First-principles data

C22H24S2 in P-1, #2 by DFT-HSE06 → computed E_g (direct) 3.36 eV, computed band gap including spin-orbit coupling 3.36 eV
Cs7Ca4(N3)15 in P-1, #2 by DFT-HSE06 → computed E_g (direct) 5.33 eV, computed band gap including spin-orbit coupling 5.29 eV
NiIrVS4 in Imma, #74 by DFT-HSE06 → computed E_g (direct) 0.91 eV
Mg2Pt3O8 in C2/m by DFT-r2SCAN → computed E_g (direct) 1.85 eV, computed band gap including spin-orbit coupling 1.79 eV
Cs3AgSe in P21/m by DFT-HSE06 → computed E_g (direct) 0.31 eV, computed band gap including spin-orbit coupling 0.16 eV, computed direct band gap with SOC 0.30 eV
ZnSnO3 in R-3c by DFT-HSE06 → computed E_g (direct) 3.15 eV, computed band gap including spin-orbit coupling 3.15 eV, computed direct band gap with SOC 3.15 eV [measured: ZnSnO3 (R-3): optical gap 3.7 eV (at an unstated temperature, by optical absorption); ZnSnO3 (phase not stated): band gap 3.5 eV (1e+20 carriers per cm³)]
Zn2SnGeP4 in I-4, #82 by GW (G0W0 from r2SCAN) → computed E_g (direct) 2.01 eV, quasiparticle renormalization factor Z at the VBM 0.77, quasiparticle weight at the conduction band minimum 0.78, computed band gap including spin-orbit coupling 1.91 eV, computed direct band gap with SOC 1.98 eV
ThMgAsN in R-3m, #166 by DFT-HSE06 → computed E_g (direct) 2.15 eV, computed band gap including spin-orbit coupling 1.91 eV, computed direct band gap with SOC 2.05 eV
K2NaInAs2 in Ibam, #72 by DFT-HSE06 → computed E_g (direct) 1.42 eV, computed band gap including spin-orbit coupling 1.38 eV
Y(OH)2F in P2_1/m, #11 by DFT-HSE06 → computed E_g (direct) 6.50 eV, computed band gap including spin-orbit coupling 6.50 eV
RbCrOsO6 in P312 by DFT-HSE06 → computed E_g (direct) 1.24 eV, computed band gap including spin-orbit coupling 1.13 eV
Cs2Ni3PdF12 in R-3m, #166 by DFT-HSE06 → computed E_g (direct) 1.83 eV